{"compound": "Mg2SnO4 (magnesium orthostannate)", "space_group": "Pbam, no. 55", "system": "(100) surface plane, film 13.0 angstroms in thickness", "method": "HSE06", "calculated electronic band gap [eV]": 3.20}
{"compound": "Ga4AlPAs4", "space_group": "I-4m2, no. 119", "system": "(100) surface plane, film 6.0 angstroms in thickness", "method": "HSE06", "calculated electronic band gap [eV]": 0.80}
{"compound": "KF (potassium fluoride)", "space_group": "Fm-3m, no. 225", "system": "(001) surface plane, film 16.3 angstroms in thickness", "method": "HSE06@PBE", "calculated electronic band gap [eV]": 7.11, "measured": "bulk KF (rocksalt, Fm-3m): band gap 10.7 eV"}
{"compound": "GeSiO4", "space_group": "I4_1md, no. 109", "method": "PBEsol", "calculated electronic band gap [eV]": 3.01}
{"compound": "GaSe (gallium selenide)", "space_group": "P-6m2, no. 187", "method": "HSE06@PBE", "calculated electronic band gap [eV]": 1.50, "measured": "band gap 1.99 eV (band-edge photoluminescence peak)"}
{"compound": "CaSiGe", "space_group": "R3m", "system": "(11-20) surface, 7.8 Å film", "method": "LDA", "calculated electronic band gap [eV]": 0.00}
{"compound": "Cd3ZnTeSe3", "space_group": "Amm2, no. 38", "method": "HSE06@PBE", "calculated electronic band gap [eV]": 1.36}
{"compound": "NaLiTaNbO6", "space_group": "Cm, no. 8", "method": "HSE06", "calculated electronic band gap [eV]": 5.11}
{"compound": "W4S5Te3", "space_group": "Cm, no. 8", "method": "HSE06", "calculated electronic band gap [eV]": 1.10}
{"compound": "Hf2Ta3C5", "space_group": "Immm, no. 71", "system": "(010) surface plane, film 4.5 angstroms in thickness", "method": "PBEsol", "calculated electronic band gap [eV]": 0.00}
{"compound": "BaSr3Pb4", "space_group": "Cm, no. 8", "method": "r²SCAN", "calculated electronic band gap [eV]": 0.00}
{"compound": "SnZnTe2", "space_group": "R3m, no. 160", "system": "nanosheet, 2 monolayers", "method": "LDA", "calculated electronic band gap [eV]": 0.31}
{"compound": "wolframite-type scandium niobate", "method": "RPBE", "calculated electronic band gap [eV]": 3.35, "measured": "band gap 4.8 eV (monoclinic wolframite-type, powder, UV-vis diffuse reflectance)"}
{"compound": "WPI", "space_group": "P6_3mc, no. 186", "system": "nanosheet, 1L", "method": "r2SCAN+rVV10", "calculated electronic band gap [eV]": 0.00}
{"compound": "SrSnP", "system": "thin film exposing the (100) face, roughly 9 angstroms thick, using the ordered phase's crystallographic axes, outermost tin atoms replaced by gallium", "method": "PBEsol", "calculated electronic band gap [eV]": 0.00}
{"compound": "BiSbSeTe2", "space_group": "Pm", "system": "sheet, 1 layer", "method": "LDA", "calculated electronic band gap [eV]": 0.58}